We ran PBE+U on Mn3SrBa2O9 (#194) and found that its cell length a is 5.624 Å and its unit cell dimension c is 13.72 Å.
We ran PBE+D3(BJ) on W2S3Se (#8) and found that its cell length a is 12.42 Å, its unit-cell parameter b is 3.188 Å, its unit cell dimension c is 11.03 Å, its theoretical density is 8.349 g cm⁻³, its mean nearest-neighbour distance is 2.425 Å and its conventional-cell β is 98.31 °.
When Fe9SrGe4 (#140) is calculated with GGA-PBE, the cell length a is 8.131 Å and the unit cell dimension c is 11.93 Å.
We ran GGA-PBEsol on β-Sn3N4 (#176) and found that its cell length a is 8.833 Å, its unit cell dimension c is 3.436 Å, its theoretical density is 5.896 g cm⁻³ and its mean nearest-neighbour distance is 2.030 Å. In experiments on Sn3N4 (γ, spinel, Fd-3m), the density is 7.42 g/cm³.
We ran r2SCAN meta-GGA on InAg2 (#8) ((001)-plane biaxial strain: -2.4%) and found that its cell length a is 14.12 Å, its unit-cell parameter b is 3.076 Å, its unit cell dimension c is 5.193 Å, its theoretical density is 9.786 g cm⁻³, its mean nearest-neighbour distance is 2.878 Å and its minimum first-shell coordination distance d_min of In is 2.867 Å.
When Sn3Si5 (#160) ((0001)-plane biaxial strain: +1.6%) is calculated with DFT-LDA, the cell length a is 4.182 Å, the unit cell dimension c is 40.01 Å, the theoretical density is 4.082 g cm⁻³, the mean nearest-neighbour distance is 2.443 Å, the minimum first-shell coordination distance d_min of Si is 2.331 Å and the maximum first-shell Si–neighbour separation r_max is 2.587 Å.
We ran GGA-PBEsol on GeSiO4 (#5) (at a pressure of 3 GPa) and found that its cell length a is 4.713 Å, its unit-cell parameter b is 8.759 Å, its unit cell dimension c is 8.094 Å, its theoretical density is 3.275 g cm⁻³, its mean nearest-neighbour distance is 1.645 Å and its minimum first-shell coordination distance d_min of Si is 1.605 Å.
When Ga2InYN4 (#8) is calculated with GGA-PBE, the cell length a is 10.65 Å, the unit-cell parameter b is 3.190 Å, the unit cell dimension c is 5.814 Å, the theoretical density is 6.747 g cm⁻³, the mean nearest-neighbour distance is 2.112 Å and the conventional-cell β is 96.06 °.
When Nb2CoAlS2 (Pm) is calculated with GGA-PBE, the cell length a is 5.027 Å, the unit-cell parameter b is 3.346 Å, the unit cell dimension c is 5.922 Å, the theoretical density is 6.059 g cm⁻³, the mean nearest-neighbour distance is 2.347 Å and the conventional-cell β is 112.5 °.
When CuBaF4 (#36) is calculated with GGA-PBEsol, the cell length a is 4.346 Å, the unit-cell parameter b is 13.95 Å, the unit cell dimension c is 5.579 Å, the theoretical density is 5.437 g cm⁻³ and the mean nearest-neighbour distance is 2.089 Å. Experimentally, CuBaF4 (Cmc21) has a = 4.476, b = 13.972, c = 5.551 Å (diffraction, on the paper's own axes).
When Na2GeO3 (#36) ((001)-plane biaxial strain: +3%) is calculated with r2SCAN meta-GGA, the cell length a is 11.18 Å, the unit-cell parameter b is 6.394 Å, the unit cell dimension c is 4.775 Å, the theoretical density is 3.242 g cm⁻³, the mean nearest-neighbour distance is 1.958 Å and the minimum first-shell coordination distance d_min of Ge is 1.736 Å. In the lab, Na2GeO3 (Cmc21) shows a = 10.85, b = 6.21, c = 4.91 Å (diffraction, on the paper's own axes). In the lab, unstrained Na2GeO3 (orthorhombic, Cmc21) shows a density of 3.31 g/cm³.
We ran GGA-PBE on TiZrBa2O6 (#38) ((100)-plane biaxial strain: -1%) and found that its cell length a is 8.197 Å, its unit-cell parameter b is 5.858 Å, its unit cell dimension c is 5.905 Å, its theoretical density is 5.970 g cm⁻³, its mean nearest-neighbour distance is 2.133 Å and its minimum first-shell coordination distance d_min of Ba is 2.826 Å.
When AlKTe2 (#140) ((001)-plane biaxial strain: -2%) is calculated with GGA-PBEsol, the cell length a is 8.335 Å, the unit cell dimension c is 6.945 Å, the theoretical density is 4.424 g cm⁻³, the mean nearest-neighbour distance is 2.856 Å, the minimum first-shell coordination distance d_min of Al is 2.651 Å and the maximum first-shell Al–neighbour separation r_max is 2.651 Å.
When PbSnSbBi (#160) (at a pressure of 0.5 GPa) is calculated with GGA-PBE, the cell length a is 4.868 Å, the unit cell dimension c is 20.00 Å, the theoretical density is 7.968 g cm⁻³, the mean nearest-neighbour distance is 3.214 Å, the minimum first-shell coordination distance d_min of Bi is 3.238 Å and the maximum first-shell Bi–neighbour separation r_max is 3.330 Å.
We ran GGA-PBE on Co4Nb3B7 (#63) and found that its cell length a is 3.205 Å, its unit-cell parameter b is 18.40 Å and its unit cell dimension c is 8.889 Å. In the lab, it shows a = 3.202, b = 18.432, c = 8.917 Å (diffraction, on the paper's own axes).
When HfTiC2 (Pmmn) is calculated with GGA-PBE, the cell length a is 3.187 Å, the unit-cell parameter b is 4.527 Å, the unit cell dimension c is 6.362 Å, the theoretical density is 9.059 g cm⁻³, the mean nearest-neighbour distance is 2.217 Å and the minimum first-shell coordination distance d_min of C is 2.188 Å.
When AlAuLu2Se5 (#156) is calculated with rev-vdW-DF2, the cell length a is 3.964 Å, the unit cell dimension c is 15.71 Å, the theoretical density is 7.528 g cm⁻³, the mean nearest-neighbour distance is 2.687 Å, the minimum first-shell coordination distance d_min of Se is 2.613 Å and the maximum first-shell Se–neighbour separation r_max is 2.983 Å.
We ran r2SCAN+D3(BJ) on demicheleite-(Cl) (BiSCl) (Pnma) (-0.5% biaxial strain in the (001) plane) and found that its cell length a is 7.770 Å, its unit-cell parameter b is 3.968 Å, its unit cell dimension c is 10.01 Å, its theoretical density is 5.954 g cm⁻³, its mean nearest-neighbour distance is 2.714 Å and its minimum first-shell coordination distance d_min of Cl is 2.910 Å. In the lab, BiSCl (Pnma) shows a = 7.7, b = 4, c = 9.87 Å (diffraction, on the paper's own axes). In the lab, unstrained BiSCl (Pnma) shows a density of 6.04 g/cm³ (298 K, X-ray).
We ran GGA-PBE on β-PbCsI3 ((001)-plane biaxial strain: -1%) and found that its cell length a is 8.751 Å, its unit cell dimension c is 6.542 Å, its theoretical density is 4.779 g cm⁻³, its mean nearest-neighbour distance is 3.373 Å, its minimum first-shell coordination distance d_min of I is 3.209 Å and its maximum first-shell I–neighbour separation r_max is 3.271 Å. Measurements on unstrained PbCsI3 (β, tetragonal perovskite, P4/mbm) find a = 8.827, c = 6.299 Å (high-temperature phase).
When TaWC2 (P4/mmm) is calculated with GGA-PBEsol, the cell length a is 3.103 Å, the unit cell dimension c is 4.407 Å, the theoretical density is 15.22 g cm⁻³, the mean nearest-neighbour distance is 2.194 Å, the minimum first-shell coordination distance d_min of Ta is 2.194 Å and the maximum first-shell Ta–neighbour separation r_max is 2.204 Å.
When PbMgPt4 (#187) (at a pressure of 10 GPa) is calculated with GGA-PBEsol, the cell length a is 4.458 Å, the unit cell dimension c is 5.518 Å, the theoretical density is 17.69 g cm⁻³, the mean nearest-neighbour distance is 2.606 Å and the mean distance between the Pt site and its first-shell neighbors is 2.853 Å.
When MoNbS4 (#187) (uniaxial strain ε = +1% along [11-20]) is calculated with PBE+D3(BJ), the cell length a is 3.224 Å, the unit cell dimension c is 11.94 Å, the theoretical density is 4.867 g cm⁻³, the mean nearest-neighbour distance is 2.429 Å, the minimum first-shell coordination distance d_min of Mo is 2.411 Å and the maximum first-shell Mo–neighbour separation r_max is 2.420 Å.
We ran PBE+D3(BJ) on Mo2WNbS8 (#156) and found that its cell length a is 3.186 Å, its unit cell dimension c is 24.02 Å, its theoretical density is 5.702 g cm⁻³, its mean nearest-neighbour distance is 2.417 Å, its minimum first-shell coordination distance d_min of S is 2.406 Å and its maximum first-shell S–neighbour separation r_max is 2.442 Å.
We ran r2SCAN meta-GGA on Nb3Zr2N5 (#166) (at a pressure of 3 GPa) and found that its cell length a is 3.166 Å, its unit cell dimension c is 38.44 Å, its theoretical density is 7.930 g cm⁻³, its mean nearest-neighbour distance is 2.223 Å, its minimum first-shell coordination distance d_min of N is 2.200 Å and its maximum first-shell N–neighbour separation r_max is 2.269 Å.